Computed values

cubic SiGe7 in P-43m, -1% (001) biaxial strain | Tersoff (force field) | volume: 22.0 Å³/atom
hexagonal PtAg in P-6m2, uniaxial strain ε = +0.75% along [0001] | EAM (force field) | volume: 15.5 Å³/atom
rhombohedral Li2ZrTeO6 in R3 | SevenNet-l3i5 (machine-learned potential) | volume: 11.2 Å³/atom [expt.: volume 10.70 Å³/atom (diffraction)]
rock-salt CaO in Fm-3m, +2% biaxial strain in the (001) plane | r2SCAN+D3(BJ)-ATM | volume: 14.1 Å³/atom [expt.: unstrained CaO (Fm-3m): volume 13.91 Å³/atom (diffraction)]